Calculated properties

crystal & symmetry & method & cell volume per atom [Å³ per atom] & measured \\
\hline
Cd2SnSe2S2 & Fmm2 & LAK & 29.7 & - \\
HP3-silicon disulfide & - & MACE-MPA-0 (machine-learned potential) & 23.2 & volume 21.34 Å³/atom (diffraction) \\